Compound & Space group & Functional & Remark & Result & experimental value \\
\hline
brownmillerite barium indate & - & HSE06 & - & theoretical least direct gap 2.19 eV & optical gap = 2.94 eV (at an unstated temperature, by diffuse reflectance spectroscopy, on a polycrystal) \\
orthorhombic barium silver tin sulfide BaAg2SnS4 & I222 & HSE06 & - & theoretical least direct gap 1.94 eV & - \\
rhombohedral O8PSr3Ta & R3m & HSE06 & - & theoretical least direct gap 6.41 eV & - \\
cubic magnesium indium bromide MgInBr3 & Pm-3m & HSE06 & - & theoretical least direct gap 4.07 eV & - \\
tetragonal nickel manganese iodide NiMnI2 & P-4m2 & HSE06 & - & theoretical least direct gap 1.65 eV & - \\
orthorhombic potassium palladium rhodium fluoride KPdRhF6 & Pmmm & r2SCAN & - & theoretical least direct gap 0.42 eV & - \\
CaGe(PO4)2 & C2/c & r2SCAN & - & theoretical least direct gap 5.44 eV & - \\
Ba2ZrGeO6 & Fm-3m & HSE06 & - & theoretical least direct gap 5.73 eV; density 6.77 g/cm³ & - \\
orthorhombic GeO3Pd & Pmma & HSE06 & - & theoretical least direct gap 3.07 eV & - \\
monoclinic AsNaS2 & P2_1/c & HSE06 & - & theoretical least direct gap 2.13 eV & band gap = 2.23 eV \\
tetragonal bismuth copper iodide BiCu2I5 & I4/m & HSE06 & - & theoretical least direct gap 1.13 eV & - \\
tetragonal HeO4Rb2Sr & I-42d & r2SCAN & - & theoretical least direct gap 3.89 eV & - \\
Ca3Ni5O12 & R3 & r2SCAN & - & theoretical least direct gap 1.03 eV & - \\
Cs2CuMnF6 & I4/mmm & r2SCAN+U & - & theoretical least direct gap 0.94 eV & - \\
monoclinic FeGe2O8Ta & Pm & r2SCAN+U & - & theoretical least direct gap 2.32 eV & - \\
rhombohedral magnesium zirconium bromide Mg2ZrBr6 & R3m & HSE06 & - & theoretical least direct gap 1.77 eV & - \\
monoclinic potassium barium vanadium sulfide KBaVS4 & P2_1/m & PBE & - & theoretical least direct gap 1.57 eV & - \\
AuRuF6 & P-1 & r2SCAN & - & theoretical least direct gap 0.42 eV & - \\
Tl5Se2Br & I4/mcm & HSE06+D3 & - & theoretical least direct gap 0.34 eV; density 9.04 g/cm³; energy above competing phases -12 meV/atom & - \\
cubic FLi3Te & Pm-3m & HSE06 & - & theoretical least direct gap 3.60 eV & - \\
monoclinic rubidium lithium hafnium oxide RbLiHfO3 & C2/m & r2SCANh & - & theoretical least direct gap 5.21 eV; density 5.68 g/cm³; energy above competing phases 40 meV/atom & - \\
NdCuS2 & P21/c & HSE06 & 4f levels left out & theoretical least direct gap 2.07 eV & - \\
orthorhombic lead nickel oxide PbNi3O6 & Cmcm & HSE06 & - & theoretical least direct gap 1.75 eV & - \\
trigonal FeO8S2Tl & P-3 & r2SCAN & - & theoretical least direct gap 1.98 eV & - \\
Sr2BC2N2(CN) & Cm & HSE06 & - & theoretical least direct gap 1.74 eV; density 2.86 g/cm³ & - \\
ZrOSe & P4/nmm & HSE06 & - & theoretical least direct gap 1.33 eV & - \\
trigonal lutetium gallium tungsten oxide LuGaWO6 & P312 & HSE06 & - & theoretical least direct gap 4.52 eV; density 8.16 g/cm³ & - \\
orthorhombic cesium cadmium gold telluride CsCdAuTe2 & Cmme & HSE06 & - & theoretical least direct gap 2.73 eV & - \\
tetragonal lithium manganese iodide Li2MnI4 & I-42m & r2SCAN+rVV10 & - & theoretical least direct gap 3.29 eV & - \\
rhombohedral CaCsN3O6 & R3 & HSE06 & - & theoretical least direct gap 4.83 eV; density 2.94 g/cm³; energy above competing phases 112 meV/atom & - \\
InBr & Cmcm & r2SCAN+rVV10 & - & theoretical least direct gap 1.42 eV & smallest direct gap = 2.33 eV (2 K, polarised reflection) \\
tetragonal BeCN2 & I-4m2 & HSE06 & - & theoretical least direct gap 5.53 eV & - \\